Simulation summary

We ran DFT-PBE on monoclinic ordered Mg₀.₇₅Zn₀.₂₅S (space group Cm, no. 8) and found that its density is 2.476 g/cm³, its mean distance to the nearest neighbour is 2.412 Å, its lattice constant a is 14.65 Å, its lattice constant b is 3.995 Å, its lattice constant c is 6.925 Å and its β of the conventional cell is 118.2 °.
When orthorhombic TaW (space group Cmme, no. 67) is calculated with EAM (force field), the volume is 16.8 Å³ per atom.
When an atomically thin sheet of ordered In₀.₅Ga₀.₅S (keeping the InGaSe₂ lattice) is calculated with PBE0@PBE, the electron affinity is 4.40 eV.
We ran HSE06@PBE on K2Te (space group Fm-3m) and found that its calculated band gap is 2.81 eV.
We ran CHGNet 0.3.0 (machine-learned potential) on a sheet of In3Al2GaSe6 (+2.25% uniaxial strain along a shortest lattice vector, other dimensions held) and found that its energy relative to the unstrained cell is 1.202 meV/atom and its uniaxial stress, positive in tension is 0.542 N/m.
When tetragonal O₂PtZn (space group P4/nmm, no. 129) ((001) in-plane biaxial strain of -2.25%) is calculated with DFT (LDA), the calculated smallest direct gap is 0.938 eV.
We ran DFT-PBEsol on InGa2Sb3 (space group P3m1) and found that its density is 5.601 g/cm³, its mean distance to the nearest neighbour is 2.692 Å, its lattice constant a is 4.409 Å, its lattice constant c is 21.82 Å and its mean distance from the Sb site to its 4 nearest neighbours is 2.711 Å.
When an atomically thin sheet of O₂Ta is calculated with DFT-PBEsol, the work function is 5.22 eV.
When cubic CsKO (space group F4̄3m, no. 216) ((111) in-plane biaxial strain of -0.8%) is calculated with DFT-PBE, the calculated band gap is 1.51 eV.
We ran PBE+U on monoclinic Cr₂Li₃NaO₆ (space group P2/c, no. 13) and found that its net magnetic moment is 0.00 μB per atom.
When MoO₃-II is calculated with DFT (LDA), the calculated smallest direct gap is 2.213 eV. As measured, MoO3 (orthorhombic alpha-MoO3, Pnma) has a smallest direct gap of 3.2 eV (nanostructure, diffuse reflectance spectroscopy).
We ran optB88-vdW on rhombohedral SSeSn (space group R3m, no. 160) and found that its volume is 24.5 Å³ per atom.
We ran rSCAN on monoclinic C₃Si₂Sn (space group Cm, no. 8) and found that its density of states within about 0.4 eV of the Fermi level is 0.217 states/eV per atom.
We ran GW (G0W0@PBE) on cubic TeZn (space group F4̄3m, no. 216) ((110) in-plane biaxial strain of -2%) and found that its calculated smallest direct gap is 1.989 eV. As measured, unstrained TeZn (F-43m) has a band gap of 2.26 eV (bulk).
When monoclinic Au₃RbS₂ (space group C2/m, no. 12) is calculated with DFT-PBE, the hole mass (harmonic mean over directions) is 1.488 m_e.
We ran GFN1-xTB (tight binding) on monoclinic ordered Ga₀.₅Al₀.₅As (space group Cm, no. 8) (-1.5% [100] uniaxial strain) and found that its energy relative to the unstrained cell is 1.534 meV/atom and its uniaxial stress, positive in tension is -1.423 GPa.
When an atomically thin sheet of Ba₃O₄Sn (-1% uniaxial strain along the shortest lattice vector) is calculated with LAK (remark: doubtful), the electron affinity is 3.32 eV.
When tetragonal Li₂O₄PbTi (space group I4̄m2, no. 119) is calculated with HSEsol, the calculated smallest direct gap is 2.019 eV.
When rhombohedral CdMgO₅Zn₃ (space group R3m, no. 160) is calculated with DFT-PBE, the volume is 13.1 Å³ per atom.
When hexagonal CPb₂Si (space group P6̄m2, no. 187) is calculated with rev-vdW-DF2 (remark: doubtful: it relaxed to a cell whose proportions differ from the given one's by over 8%), the formation energy is 1.70 eV per atom.
When ScInN2 (space group I41/amd) (at 10 GPa) is calculated with DFT-PBEsol, the calculated smallest direct gap is 2.015 eV.
We ran r2SCAN+D3(BJ) on trigonal S₄Se₄SiSn₃ (space group P3̄m1, no. 164) and found that its volume is 23.3 Å³ per atom.
We ran DFT-PBEsol on trigonal CoO₂Zn (space group P3m1, no. 156) ((0001) in-plane biaxial strain of -1%) (remark: not the ground state) and found that its net magnetic moment is 0.71 μB per atom.
We ran revTPSS on tetragonal HNNi₂ (space group P4̄m2, no. 115) and found that its mean Fermi velocity is 1.771 10⁵ m/s.
We ran DFT-PBE on orthorhombic F₂Sn and found that its volume is 19.4 Å³ per atom. Experiment gives it a volume of 18.11 Å³/atom (diffraction).
When orthorhombic HfO₈Ti₂Zr (space group C222, no. 21) (-1.5% [010] uniaxial strain) is calculated with PET-MAD-S 1.6 (machine-learned potential), the volume is 12.7 Å³ per atom.
When tetragonal ordered Hf₀.₂₅Zr₀.₇₅O₂ (space group I4̄2m, no. 121) ((110) in-plane biaxial strain of -0.8%) is calculated with DFT-PBE, the calculated band gap is 4.09 eV.
We ran DFT-PBEsol on B2NP (space group P3m1) and found that its bulk modulus is 222 GPa.
When trigonal AsBrCd₂ (space group P3m1, no. 156) is calculated with PET-OMAD-S+D3(BJ) (machine-learned potential), the volume is 29.1 Å³ per atom.
When orthorhombic AlGa₂Sb₃ (space group Imm2, no. 44) (at 6 GPa) is calculated with DFT (LDA), the calculated smallest direct gap is 0.739 eV.
When orthorhombic AlB₆N₇ (space group Fmm2, no. 42) (at 4 GPa) is calculated with PBE+D3(BJ), the calculated band gap is 2.65 eV.
We ran DFT-r2SCAN on rhombohedral CuIr (space group R3̄m, no. 166) (remark: doubtful: it includes the strain energy of another functional's geometry) and found that its formation energy is 0.09 eV per atom.